First-principles data

At the LDA level, ordered In0.75Al0.25P0.5As0.5 (No. 8) shows a V/N of 24.8 Å^3/atom.
At the rev-vdW-DF2 level, InScZnO4 (No. 160) (at 4 GPa) shows a direction-averaged hole mass mh (harmonic mean) of 1.801 mₑ.
According to r²SCAN+rVV10, InBN2 (Aem2) (remark: doubtful) has a direction-averaged hole mass mh (harmonic mean) of 1.040 mₑ.
According to r²SCAN, Cu2MnSn (No. 63) (-2.25% biaxial strain in the (100) plane, other dimensions held) has a net spin moment of 0.96 μ_B/atom. In experiments on unstrained Cu2MnSn (Fm-3m), the saturation moment per atom is 1.02 μB.
According to LDA+SOC, rock-salt scandium(III) nitride (No. 225) (remark: without LO-TO splitting) has a highest phonon wavenumber at q = 0 (without LO–TO splitting) of 316 cm⁻¹. Measurements on ScN (Fm-3m) find a highest zone-centre phonon of 340.7 cm⁻¹ (film, spectroscopic ellipsometry).
At the SevenNet-0 (machine-learned potential) level, AuBi3 (P4/mmm) shows a V/N of 32.2 Å^3/atom.
At the PBEsol level, Cs2LiSbCl6 (No. 123) (P4/mmm order with 67% unlike pairs) shows a V/N of 28.6 Å^3/atom.
According to PBE, cadmium cobaltite (No. 59) has a V/N of 11.0 Å^3/atom.
At the r²SCAN level, ordered FeSe0.5Te0.5 (No. 21) shows a calculated band gap Eg of 0.00 eV.
According to PBE+D3(BJ)+SOC, LiSbS2 (No. 47) (at 8 GPa) has a density of electronic states g(E) within roughly 0.2 eV on either side of the Fermi level of 0.326 states/eV per atom and an average electron speed at the Fermi level of 5.451 10⁵ m/s.
At the GFN1-xTB (tight binding) level, WS2 (P-3m1) shows a K0 of 62 GPa. When WS2 (P63/mmc) is measured, the bulk modulus is 61 GPa.
According to SCAN, a sheet of In3GaTe2Se2 has a calculated band gap Eg of 1.56 eV.